[r2SCAN meta-GGA] Sn₆Mn₆Li (P6/mmm, #191): calculated density = 6.91 g/cc, formation energy with respect to competing phases = 18 meV/atom, cohesive energy per atom = 3.20 eV atom⁻¹, N(EF) = 0.59 per eV per atom
[r2SCAN meta-GGA] Cu₂SiS₃ (Imm2, #44): calculated density = 3.99 g/cc, formation energy with respect to competing phases = 17 meV/atom, cohesive energy per atom = 4.09 eV atom⁻¹ [lab value: Cu2SiS3 (wurtzite, P63mc): density = 3.89 g/cm³ (300 K, high-temperature allotrope)]
[r2SCAN meta-GGA] BeRh₄TiSc₂ (P4/mmm, #123), without spin polarization: calculated density = 7.92 g/cc, cohesive energy per atom = 5.64 eV atom⁻¹, N(EF) = 0.27 per eV per atom
[GGA-PBE] rubidium perchlorate (F-43m, #216): ΔHf = -0.57 eV atom⁻¹ [lab value: RbClO4 (Pnma): formation enthalpy = -104.5 kcal/mol, or -0.75526 eV/atom (298 K)]
[GGA-PBE] BaPdI₄O₁₂ (P1, #1): calculated density = 4.80 g/cc, formation energy with respect to competing phases = -8 meV/atom, cohesive energy per atom = 3.35 eV atom⁻¹
[HSE06 hybrid DFT] Na2B3O (I4/mmm): calculated energy band gap = 2.34 eV
[HSE06 hybrid DFT] SnHgSrS₄ (Ama2, #40): calculated energy band gap = 2.70 eV [lab value: band gap = 2.72 eV (powder)]
[PBEsol+U+V (U and V by linear response)] CoF2 (P42/mnm), element: Co: largest magnetic moment on any atom calculated with PBEsol+U+V = 2.62 μB
[GGA-PBEsol] NiFe2Se3 (Pmmn): calculated density = 6.26 g/cc, N(EF) = 0.75 per eV per atom
[r2SCAN meta-GGA] Be2(SO4)F2 (C2): net spin moment = 0.00 μB/atom
[r2SCAN meta-GGA] Rh6Ga3Si (Pmn21): net spin moment = 0.00 μB/atom
[GGA-PBE] SnAuTa₆ (Pm-3, #200): mean atomic volume = 18.4 Å³ per atom